- MgCdSc<sub>8</sub>Zr<sub>2</sub> [I4/mmm], ε<sub>biax</sub> = +1.6% in the (110) plane: DFT-LDA DOS within ~0.4 eV of E<sub>F</sub> 1.502 states/eV per atom
- Cu<sub>4</sub>Sn [I4/m], (001) plane strained biaxially by +1.6%, remaining dimensions unchanged: GGA-PBEsol (remark: without LO-TO splitting) top zone-centre optical mode 189 1/cm
- Zn<sub>5</sub>S<sub>3</sub>SeTe [R3m], (10-10) plane strained biaxially by +3%, remaining dimensions unchanged: PET-OMat-S (machine-learned potential) softest optical mode frequency at q = 0 (negative if unstable) 36.23 1/cm
- Hf<sub>3</sub>TiRu<sub>2</sub>Pt<sub>2</sub>Sb<sub>4</sub> [C2]: SevenNet-l3i5 (machine-learned potential) bulk modulus B<sub>0</sub> 145 GPa
- Mo<sub>3</sub>As<sub>2</sub>P [P-62c]: DFT-LDA volume 15.0 Å3/atom
- GeSi3 [Pmn21]: r2SCAN meta-GGA (remark: without LO-TO splitting) top zone-centre optical mode 502 1/cm [experimental value: Si0.75Ge0.25 (diamond-type random alloy, Fd-3m): highest zone-centre phonon = 502 cm⁻¹ (film, 300 K, Raman scattering)]
- Ba<sub>6</sub>NaCd<sub>2</sub>In<sub>3</sub> [Immm]: HISS (remark: doubtful: it includes the strain energy of another functional's geometry) ΔH<sub>mix</sub> relative to Ba<sub>2</sub>CdIn (Fm-3m) and Ba<sub>2</sub>NaIn (Fm-3m) -6.176 meV/atom
- BeZn<sub>4</sub>S<sub>5</sub> [I-4m2]: PET-MAD-S 1.6 (machine-learned potential) formation energy from the elements -1.06 eV per atom
- Rb4HCl3 [Cmmm], at 4 GPa: DFT-LDA calculated lowest direct band-gap energy E<sub>dir</sub> 3.938 eV
- Sc<sub>3</sub>CoAl<sub>3</sub>Ga<sub>2</sub> [P-62m]: MACE-MPA-0 (machine-learned potential) bulk modulus B<sub>0</sub> 95 GPa
- MgScCuSn [F-43m], fixed MgScPdSn cell: HSE06 hybrid DFT softest optical mode frequency at q = 0 (negative if unstable) 85.02 1/cm
- Mn<sub>2</sub>P [I4/mcm]: BLYP volume 11.5 Å3/atom [experimental value: Mn2P (P-62m): volume = 12.26 Å³/atom (diffraction)]
- Zn<sub>4</sub>Al<sub>3</sub>GaP<sub>4</sub>O<sub>4</sub> [P1]: r2SCAN meta-GGA formation energy from the elements -1.16 eV per atom
- ZnCdSSe [Cm]: rev-vdW-DF2 volume 24.7 Å3/atom
- InGaSeTe [P3m1], -1.5% biaxial strain in the (0001) plane, other dimensions held: r2SCAN+D4+SOC energy relative to the unstrained structure 3.984 meV/atom, average in-plane stress (tensile positive) -1.456 GPa
- PbSiS4 [I-4, tetragonal]: optB88-vdW (remark: doubtful: it relaxed to a cell whose proportions differ from the given one's by over 8%) calculated lowest direct band-gap energy E<sub>dir</sub> 0.512 eV
- CaO<sub>2</sub> [Immm], (100) plane strained biaxially by -2.25%, remaining dimensions unchanged: DFT-LDA energy relative to the unstrained structure 10.04 meV/atom, average in-plane stress (tensile positive) -6.282 GPa
- Y<sub>2</sub>SiS [I4<sub>1</sub>/amd]: r2SCAN meta-GGA formation energy from the elements -1.65 eV per atom
- A15 Nb<sub>3</sub>Au: vdW-DF3-opt2 DOS within ~0.2 eV of E<sub>F</sub> 1.421 states/eV per atom
- InGaAlSb2As [Cc]: r2SCAN meta-GGA directional harmonic mean hole mass ⟨1/m<sub>h</sub>*⟩⁻¹ 0.116 m_0, max. Γ phonon freq. (computed cell) 331.4 1/cm, ΔH<sub>mix</sub> relative to InGaAlAs<sub>3</sub> (Cc) and InGaAlSb<sub>3</sub> (Cc) 9.173 meV/atom
- Sc<sub>2</sub>SnN [R-3m]: r2SCAN meta-GGA DOS within ~0.2 eV of E<sub>F</sub> 0.284 states/eV per atom, average Fermi velocity 5.836 10⁵ m/s, orientationally averaged unscreened plasma frequency 3.988 eV, ρ × λ (directional average) 19.55 10⁻¹⁶ Ω m², bulk resistivity × MFP, basal plane 14.53 10⁻¹⁶ Ω m²
- CsCl-type PdAl, +1.12% shear, axes [110] and [001]: HSEsol (remark: without LO-TO splitting) top zone-centre optical mode 246 1/cm
- La<sub>2</sub>PdCuGe<sub>2</sub> [P-6m2], uniaxial [1-100] strain of +1.6%: SevenNet-0 (machine-learned potential) softest optical mode frequency at q = 0 (negative if unstable) 37.67 1/cm
- Pb3Sn3S2Se4 [P-3m1], +2.25% uniaxial strain along [1-100]: r2SCAN meta-GGA energy relative to the unstrained structure 2.666 meV/atom, uniaxial tensile stress (negative in compression) 1.393 GPa
- Hf<sub>3</sub>TaAl<sub>2</sub>C<sub>2</sub> [P3m1]: r2SCAN meta-GGA DOS within ~0.2 eV of E<sub>F</sub> 0.318 states/eV per atom
- Ca<sub>2</sub>Zn<sub>2</sub>In [Immm]: HSE06 hybrid DFT DOS within ~0.2 eV of E<sub>F</sub> 0.400 states/eV per atom
- Ti3Al5 [P4/mmm]: BEEF-vdW DOS within ~0.2 eV of E<sub>F</sub> 0.676 states/eV per atom
- SrCoRuGe<sub>2</sub> [I-4m2]: MACE-MPA-0 (machine-learned potential) volume 19.0 Å3/atom
- L12 Pt<sub>3</sub>Al, uniaxial [111] strain of -0.75%: MEAM (force field) (remark: without LO-TO splitting) top zone-centre optical mode 367 1/cm
- AuCuIn<sub>4</sub> [P4/mmm]: PBEsol+D3 DOS within ~0.4 eV of E<sub>F</sub> 0.334 states/eV per atom
- Cd<sub>3</sub>Pt<sub>4</sub>Hg [I4/mmm], fixed Cd<sub>3</sub>Pt<sub>4</sub>Zn cell: PET-OMAD-S (machine-learned potential) (remark: without LO-TO splitting) top zone-centre optical mode 194 1/cm
- Mg<sub>4</sub>SeTe<sub>3</sub> [I-42m]: GGA-PBEsol volume 31.4 Å3/atom